Compound & Space group & System & Method & Remark & Result & lab value \\
\hline
GaCo$_4$ & #87 & -2.4% (001) biaxial strain & DFT-PBEsol & - & strain normal to the (001) plane 3.079 % & - \\
RbCsBrI & #123 & [100] axis strained uniaxially by -2% & DFT-PBEsol & without LO-TO splitting & highest zone-center phonon 88 cm⁻¹ & - \\
ZnAl$_5$Sr$_4$ & #38 & - & DFT-r2SCAN & - & formation energy -0.24 eV per atom & - \\
S & P3221 & - & r²SCAN+D3(BJ) & - & volume 23.8 Å³ per atom & S (Fddd): volume 25.76 Å³/atom (298 K, diffraction) \\
T-phase FeBiO$_3$ & - & [110] axis strained uniaxially by +2.4% & r²SCAN+rVV10 & - & lattice constant a 3.755 Å; lattice constant c 4.620 Å; density 7.978 g/cm³; mean distance to the nearest neighbour 1.988 Å; shortest distance from Fe to its first shell of neighbours 1.832 Å; longest distance from Fe to its first shell of neighbours 1.980 Å & unstrained FeBiO3 (R3c): density 8.39 g/cm³ (polycrystal, X-ray) \\
MoCl$_4$ & #65 & - & DFT (LDA) & - & density of states within about 0.4 eV of the Fermi level 0.708 states/eV per atom; largest spin moment on one atom 0.642 μB & - \\
InSc$_2$S & #160 & under +3.38% shear between [0001] and [1-100] & MACE-MPA-0 (machine-learned potential) & - & energy relative to the unstrained cell 3.499 meV/atom; shear stress 1.580 GPa & - \\
Ba2TiSnO6 & P4/mmm & - & MACE-MPA-0 (machine-learned potential) & - & volume 13.8 Å³ per atom & - \\
Ca4Mg4Si3Ge & I4mm & +0.5% biaxial strain in the (001) plane & DFT-PBEsol & - & volume 23.1 Å³ per atom & - \\
ScHf2Fe9 & R-3m & - & DFT-r2SCAN & - & magnetic moment 1.52 μB per atom & - \\
Sn2GeZnO4 & Pm & - & rVV10 & - & electron effective mass 0.42 electron masses & - \\
W3S2Se2Te2 & P3m1 & at 0.5 GPa & rev-vdW-DF2 & - & volume 21.5 Å³ per atom & - \\
CS$_2$ & #62 & - & HSE06+BSE & - & binding energy of the lowest direct exciton 3.051 eV; energy of the lowest bright exciton 3.427 eV & - \\
Pt$_4$Ni$_3$Co & #139 & - & EAM (force field) & - & volume 12.7 Å³ per atom & - \\
MgPbSSe & P-6m2 & +0.8% biaxial strain in the (0001) plane & DFT-PBEsol & - & volume 23.2 Å³ per atom & - \\
InCd$_2$AgSe$_4$ & #8 & - & PET-OMAD-S (machine-learned potential) & - & shear modulus (Hill average) 14.07 GPa; Young's modulus (Hill average) 38.49 GPa; Poisson's ratio (Hill average) 0.368; longitudinal speed of sound in a polycrystal 3.430 km/s; transverse speed of sound in a polycrystal 1.569 km/s; elastic Debye temperature 173.9 K & - \\